Simulation summary

r²SCAN gives a neutral missing Rh atom in cubic Co₂Rh in Fd-3m, No. 227 (Co-rich case, periodic cell with 24 atoms) a formation energy of 2.47 eV.

LAK predicts that triclinic AgFNiO₄S in P-1, No. 2 has a largest spin moment on one atom of 1.757 μB.

TM gives neutral antisite W on the Ru sublattice in tetragonal Co₂RuW in P4/mmm, No. 123 (32-atom supercell) a density of states within about 0.4 eV of the Fermi level of 0.810 states/eV per atom.

HSE gives a neutral Ac vacancy in Ac2SH4 in R-3m (49-atom cell) a calculated widest gap near the Fermi level of 1.375 eV, a calculated gap between filled and empty levels of 0.988 eV, a net spin moment of the cell of 3 μB and a largest spin moment on one atom of 0.044 μB.

GGA-PBEsol predicts that a neutral Ti vacancy (site 1 of 2) in HfZrTiN3 in P2/m (24-atom cell) has a density of states within about 0.4 eV of the Fermi level of 0.301 states/eV per atom.

OFR2 predicts that the neutral Sb self-interstitial in monoclinic ordered InP₀.₅Sb₀.₅ in Pm, No. 6 (24-atom host supercell, chemical potentials taken from the elemental phases) (remark: doubtful: it includes the strain energy of another functional's geometry) has a formation energy of 2.44 eV.

r²SCAN predicts that an Au-on-Zr substitution (8-fold site) in D88 Si₃Zr₅ (1/20 substitution) has a density of states within about 0.4 eV of the Fermi level of 0.525 states/eV per atom.

HSE predicts that tetragonal ordered Ba₀.₅Ca₀.₅Mg₂Au₃ in I4/mmm, No. 139 has a density of states within about 0.4 eV of the Fermi level of 0.360 states/eV per atom.

HSE gives monoclinic Cd₃S₄Se₂Zn₃ in C2, No. 5 a lattice constant a of 12.92 Å, a lattice constant b of 5.712 Å, a lattice constant c of 8.142 Å, a density of 4.795 g/cm³, a mean distance to the nearest neighbour of 2.428 Å and a β of the conventional cell of 109.1 °.

HSE gives a (100)-oriented surface of tetragonal ordered Mg₀.₂₅Zn₀.₇₅O in I4/mmm, No. 139 (10.6 Å thick film) a surface energy of 0.76 J/m2.

GGA-PBEsol gives a Cu-on-Ni substitution in cubic CdNi₄Yb in F-43m, No. 216 (1/16 substitution) a substitution energy of 0.04 eV.

PET-OMat-S (machine-learned potential) predicts that hexagonal InPtTh in P-62m, No. 189 has a lowest optical phonon at the zone centre (negative if imaginary) of 69.52 cm⁻¹.

GGA-PBEsol gives a (11-20)-oriented surface of trigonal O₆OsRuSr in P312, No. 149 (5.3 Å thick film) a mean distance to the nearest neighbour of 1.883 Å, a distance between the film's outermost nuclei of 4.530 Å and a shortest distance between two atoms of 1.749 Å.

MEAM (force field) predicts that a (010)-oriented surface of orthorhombic Fe₇Mn in Cmmm, No. 65 (5.9 Å thick film) has a surface energy of 2.25 J/m2.

GGA-PBEsol gives neutral antisite Mn on the Ni sublattice in monoclinic MnNa₂NiO₄ in P2/m, No. 10 (32-atom supercell) a density of states within about 0.4 eV of the Fermi level of 0.364 states/eV per atom, a spin polarisation near the Fermi level of -69.15 %, a net spin moment of the cell of 19 μB and a largest spin moment on one atom of 2.437 μB.

GGA-PBEsol predicts that a (100)-oriented surface of monoclinic CeI₄Sr in C2/c, No. 15 (4.2 Å thick film) (remark: doubtful) has a density of states within about 0.2 eV of the Fermi level of 1.542 states/eV per atom.

HSE predicts that a (110)-oriented surface of tetragonal N₄V₃W₃ in P4mm, No. 99 (6.1 Å thick film) has a calculated band gap of 0.00 eV.

r²SCAN predicts that a Cd-on-Al substitution in hexagonal AlBBaF₂O₃ in P-62c, No. 190 (1/6 substitution) has a lattice constant a of 4.915 Å, a lattice constant c of 9.498 Å, a mean distance from the doped site to its 5 nearest neighbours of 2.148 Å and a change in volume per atom of 2.531 %.

LDA gives a Si-on-P substitution in orthorhombic CsGaP in Immm, No. 71 (1/10 substitution) (remark: doubtful: it includes the strain energy of another functional's geometry) a substitution energy of 1.62 eV.

r²SCAN gives HfSn2SiO8 in I-4m2 a lattice constant a of 6.706 Å and a lattice constant c of 6.360 Å.

r²SCAN gives a (11-20)-oriented surface of trigonal AlAuNiZr in P-3m1, No. 164 (10.6 Å thick film) a surface energy of 1.81 J/m2.

rev-vdW-DF2 predicts that a two-dimensional crystal of hexagonal GeS in P6₃mc, No. 186 (thickness of 3 layers) (remark: doubtful) has an electron affinity of 5.86 eV. When GeS (Pnma) is measured, the electron affinity is 4.11 eV (photoemission ionisation energy minus band gap).

B3PW91 predicts that a Mo-on-Ti substitution in monoclinic S₃Ti in P2₁/m, No. 11 (1/8 substitution) has a calculated widest gap near the Fermi level of 1.207 eV and a calculated gap between filled and empty levels of 1.207 eV. Measurements on undoped S3Ti (P21/m) find a band gap of 1.3 eV.

HSE gives the (10-10) surface of ZrCoZn in P-62m (5.9 Å film) a calculated band gap of 0.00 eV.

HSE predicts that monoclinic Cl₇KMo₂O₂ in C2/c, No. 15 has a lattice constant a of 11.36 Å, a lattice constant b of 11.97 Å, a lattice constant c of 10.64 Å and a β of the conventional cell of 108.1 °.

r²SCAN gives a Sn-on-Be substitution in orthorhombic BeN₂Si in Pna2₁, No. 33 (1/8 substitution) a calculated widest gap near the Fermi level of 2.985 eV and a calculated gap between filled and empty levels of 1.537 eV.

GGA-PBEsol predicts that Cu2ScAlS2Se2 in C2 has a calculated band gap of 1.35 eV.

GGA-PBEsol predicts that a neutral Co-on-S antisite in CoPS in Pmn21 (24-atom cell) has a net spin moment of the cell of 1 μB and a largest spin moment on one atom of 0.881 μB.

AM05 predicts that a (100) film of Zn2InAl2 (about 10 Å thick (on the ordered crystal's own axes), with Sn for the outermost In) has a work function of 4.14 eV.

vdW-DF-cx gives a neutral missing Sb atom in tetragonal BaMg₂Sb₂ in I4/mmm, No. 139 (45-atom host supercell, chemical potentials taken from the elemental phases) (remark: doubtful: it includes the strain energy of another functional's geometry) a formation energy of 2.80 eV.

vdW-DF-cx gives a Mo-on-Pd substitution (10-fold site) in orthorhombic Pd₃S in Cmcm, No. 63 (1/24 substitution) a density of states within about 0.4 eV of the Fermi level of 0.588 states/eV per atom.

HSE predicts that a Hg-on-In substitution (site 1 of 5) in tetragonal Ca₃In₁₂Sn in P4/mmm, No. 123 (1/24 substitution) has a density of states within about 0.4 eV of the Fermi level of 0.418 states/eV per atom.